Computed values

Compound & Symmetry & Case & Theory & Volume per atom [Å^3/atom] & measured \\
\hline
tetragonal Pb₂RuSnO₆ & P4/mmm & - & SevenNet-0 (machine-learned potential) & 13 & - \\
dyscrasite (Ag₃Sb) & Pmm2 & +2% (100) biaxial strain & DFT-r2SCAN & 20 & unstrained Ag3Sb (Pmm2): volume 18.69 Å³/atom (diffraction) \\